DFT results

Ba3BiO [Pm-3m]; r²SCAN+rVV10; modulus of elasticity in shear 24 GPa; modulus of elasticity 62 GPa
LiTlCd2Te4 [Pmn21]; r²SCAN+rVV10; modulus of elasticity in shear 11 GPa; modulus of elasticity 30 GPa
Ba₂LuHfHO₅ [No. 123]; r²SCAN; modulus of elasticity in shear 85 GPa; modulus of elasticity 211 GPa
alpha-Ti₃AlC₂; r²SCAN; modulus of elasticity in shear 139 GPa; modulus of elasticity 326 GPa [observed: shear modulus = 124 GPa (295 K, pulse-echo ultrasound), Young's modulus = 297 GPa]
TaMoS3 [P21/m]; r²SCAN; modulus of elasticity in shear 63 GPa; modulus of elasticity 156 GPa
Zn₅I₂O₁₂ [No. 149]; r²SCAN; modulus of elasticity in shear 49 GPa; modulus of elasticity 133 GPa
BeGa2Se4 [I-4]; r²SCAN+rVV10; modulus of elasticity in shear 35 GPa; modulus of elasticity 86 GPa
GePBr [Pnma]; r²SCAN; modulus of elasticity in shear 13 GPa; modulus of elasticity 31 GPa
SrRuO₃ [No. 148]; r²SCAN; modulus of elasticity in shear 45 GPa; modulus of elasticity 120 GPa [observed: SrRuO3 (Pnma): shear modulus = 60.1 GPa (sound velocities), Young's modulus = 161 GPa (sound velocities)]
KTiW₃Si₈N₁₆ [No. 187]; r²SCAN+rVV10; modulus of elasticity in shear 58 GPa; modulus of elasticity 148 GPa
NiRu₁₅Si₁₆ [No. 225]; r²SCAN; modulus of elasticity in shear 102 GPa; modulus of elasticity 272 GPa
Sr₂RuH₆ [No. 225]; r²SCAN; modulus of elasticity in shear 35 GPa; modulus of elasticity 85 GPa
BaGa₂Si₂Se₈ [No. 89]; r²SCAN+rVV10; modulus of elasticity in shear 15 GPa; modulus of elasticity 37 GPa
Pt₂AuSb₂Te₄ [No. 164]; r²SCAN+rVV10; modulus of elasticity in shear 36 GPa; modulus of elasticity 91 GPa
ScTaN₂ [No. 194]; r²SCAN; modulus of elasticity in shear 212 GPa; modulus of elasticity 512 GPa
Y₂Al₂₅N₂₇ [No. 156]; r²SCAN; modulus of elasticity in shear 124 GPa; modulus of elasticity 309 GPa
Ba₂In₂O₅ [No. 55]; r²SCAN; modulus of elasticity in shear 39 GPa; modulus of elasticity 103 GPa
Al47PbSi16 [I4/mmm]; PBEsol; modulus of elasticity in shear 23 GPa; modulus of elasticity 63 GPa
orthorhombic Y2Mo3O12 [Pbcn]; PBEsol; modulus of elasticity in shear 17 GPa; modulus of elasticity 44 GPa
Co₄Ga₃Ge [No. 229]; r²SCAN; modulus of elasticity in shear 85 GPa; modulus of elasticity 221 GPa
BPO₄NH₃ [No. 1]; r²SCAN+D4; modulus of elasticity in shear 31 GPa; modulus of elasticity 75 GPa
KVO2(SO4)·3H2O [P21]; r²SCAN+rVV10; modulus of elasticity in shear 22 GPa; modulus of elasticity 56 GPa
Lu₃Y₄Pd₄ [No. 139]; r²SCAN; modulus of elasticity in shear 33 GPa; modulus of elasticity 87 GPa
LaNiO₃ [No. 194]; r²SCAN; modulus of elasticity in shear 86 GPa; modulus of elasticity 223 GPa
ordered CoSe₀.₅S₁.₅ [No. 4]; r²SCAN; modulus of elasticity in shear 64 GPa; modulus of elasticity 161 GPa
Mn₄FeGeB₂ [No. 140]; r²SCAN; modulus of elasticity in shear 109 GPa; modulus of elasticity 264 GPa
LaTh [No. 123]; r²SCAN; modulus of elasticity in shear 26 GPa; modulus of elasticity 62 GPa
Ta₄WC₄ [No. 129]; r²SCAN; modulus of elasticity in shear 202 GPa; modulus of elasticity 503 GPa
Ca₄IrIn [No. 2]; r²SCAN; modulus of elasticity in shear 13 GPa; modulus of elasticity 35 GPa
Sr₂AlVO₆ [No. 225]; r²SCAN; modulus of elasticity in shear 125 GPa; modulus of elasticity 307 GPa
LaIrO3 [Pnma]; r²SCAN; modulus of elasticity in shear 55 GPa; modulus of elasticity 150 GPa
chalcocyanite (CuSO₄); r²SCAN+U+rVV10; modulus of elasticity in shear 36 GPa; modulus of elasticity 94 GPa